First-principles data

formula  symmetry  case  theory  remark  result  expt.
GaInO3  Cm  -  GW (G0W0@PBE)  -  calculated minimum direct band gap 2.873 eV  GaInO3 (β-Ga2O3 type, C2/m): band gap = 3.3 eV (approximate)
NbZrTi2O8  I-4m2  -  SevenNet-0 (machine-learned potential)  without LO-TO splitting  highest Γ-point phonon frequency 806 cm-1  -
AgCd2CCl  Imma  Ima2 site ordering  PET-OMAD-S (machine-learned potential)  -  Voigt–Reuss–Hill shear modulus 26.88 GPa; VRH Young's modulus 72.75 GPa; maximum zone-centre vibrational frequency of the computational cell 516.6 cm-1; ΔE vs. P4mm order -6.879 meV/atom; Poisson's ratio (Hill) 0.353; isotropic aggregate VP 4.089 km s⁻¹  -
indium monosulfide (InS)  -  two-dimensional structure, fixed InSe cell  HSE  -  calculated minimum direct band gap 1.928 eV  -
ordered Ge0.25Si0.75O2  Cmmm  ε_[010] = -0.75%, uniaxial  PET-OMat-S (machine-learned potential)  -  strain energy Es 0.726 meV/atom; σ (uniaxial, tension positive) -3.680 GPa  -
Ge2As2Te5  P-3m1  ε_[11-20] = +1.5%, uniaxial  rev-vdW-DF2  -  strain energy Es 1.305 meV/atom; σ (uniaxial, tension positive) 1.027 GPa  -
CuGaO2  Cmmm  -  GGA-PBE  -  unit-cell parameter a 7.717 angstrom; cell parameter along the b axis 8.629 angstrom; lattice constant c 3.126 angstrom; ρ_calc 5.274 g/cm^3; mean NN distance 1.938 angstrom  CuGaO2 (R-3m): density = 6.034 g/cm³ (X-ray)
Nb2S5  I4/mmm  under 6 GPa pressure  GFN1-xTB (tight binding)  -  density of states within about 0.2 eV of the Fermi energy 1.231 states/eV per atom  -
copper aluminum oxide (CuAlO2)  P4/mmm  -  PBE+D3(BJ)  -  ρ_calc 4.848 g/cm^3; mean NN distance 1.958 angstrom; unit-cell parameter a 3.610 angstrom; lattice constant c 3.220 angstrom; average Al-site bond length (4 nearest neighbors) 1.805 angstrom  CuAlO2 (rhombohedral, R-3m): density = 5.104 g/cm³ (X-ray)
cubic K3Sb  Fm-3m  -  MACE-MPA-0 (machine-learned potential)  -  volume per atom 37.5 Å3/atom  volume = 38.29 Å³/atom (diffraction)
ordered In0.5Al0.5Sb  R3m  (0001) biaxial strain, ε∥ = +1.5%, ε⊥ = 0  MACE-MPA-0 (machine-learned potential)  without LO-TO splitting  highest Γ-point phonon frequency 280 cm-1  -
CoNi4Si10  R-3m  -  GGA-PBEsol  -  density of states within about 0.4 eV of the Fermi energy 0.238 states/eV per atom  -
cubic double perovskite Sr2ZnMoO6  -  ε_[001] = -2%, uniaxial  GGA-PBE  -  volume per atom 12.8 Å3/atom  unstrained Sr2ZnMoO6 (I4/m): volume = 12.46 Å³/atom (diffraction)
KHgCl3  Pm-3m  -  PET-OMAD-S (machine-learned potential)  without LO-TO splitting  highest Γ-point phonon frequency 239 cm-1  -
cubic lithium antimonide  -  (111) biaxial strain, ε = -1.2%  GGA-PBEsol  -  average electron effective mass 0.37 mₑ  -
SnZnO2  P4mm  -  PBE+D3(BJ)  doubtful  average electron effective mass 0.32 mₑ  -